Calculated properties

CrSn4 (space group Im-3m, no. 229), lattice parameters set to CrAl4 values by HISS (remark: without LO-TO splitting) -> highest phonon wavenumber at q = 0 (without LO–TO splitting) 462 cm^-1
IrNiIn4 (space group P4/mmm, no. 123) by PET-OMat-S (machine-learned potential) (remark: without LO-TO splitting) -> highest phonon wavenumber at q = 0 (without LO–TO splitting) 169 cm^-1
VTl2F4 (space group I4/mmm, no. 139) by HSE06 -> largest on-site spin moment 2.427 μB
copper carbodiimide (CuCN2) (space group Cmcm, no. 63), lattice parameters set to NiCN2 values by GGA-PBEsol -> mean nearest-neighbour (NN) spacing 1.435 angstrom, average of the 6 shortest interatomic distances from the Cu site 2.056 angstrom
ZrTi5Ga2N2 (space group Amm2) by PET-MAD-S 1.6 (machine-learned potential) -> lowest q = 0 optical phonon frequency ν_opt (minus sign if imaginary) 121.5 cm^-1
LaPtC2 (space group Amm2, no. 38) by GGA-PBEsol -> electronic density of states near the Fermi level (within about 0.2 eV) 0.388 states/eV per atom, mean magnitude of the group velocity on the Fermi surface 3.404 10⁵ m/s, G_Hill 77.82 GPa, aggregate Young's modulus Y (VRH) 199.1 GPa, free-carrier plasma energy averaged over all directions 2.997 eV, (ρλ)_avg over directions 21.00 10⁻¹⁶ Ω m²
B2NP (space group Pmc2_1, no. 26), +2.4% (001) biaxial strain by HSE06 -> computed smallest direct gap 1.879 eV
Ba2PtAu (space group Amm2) by HSE12s -> electronic density of states near the Fermi level (within about 0.2 eV) 0.508 states/eV per atom, mean magnitude of the group velocity on the Fermi surface 5.320 10⁵ m/s
molybdenum diphosphide (MoP2) (space group C2/m, no. 12) by r²SCAN -> density 5.967 g cm⁻³, mean nearest-neighbour (NN) spacing 2.390 angstrom, a-axis lattice constant 8.477 angstrom, b-axis lattice constant 3.172 angstrom, lattice constant c 7.491 angstrom, β angle of the conventional unit cell 119.2 deg; vs measured: c = 7.472 Å (X-ray diffraction, on the paper's own axes)
4H-Cu (space group P63/mmc) by TM -> electronic density of states near the Fermi level (within about 0.2 eV) 0.314 states/eV per atom, mean magnitude of the group velocity on the Fermi surface 10.15 10⁵ m/s
ordered MgS0.2Se0.8 (space group Immm, no. 71) by GGA-PBEsol (remark: doubtful) -> electron band mass 0.29 m₀
CsBi2F7 (space group Cmmm, no. 65) by WC -> computed band-gap energy 3.59 eV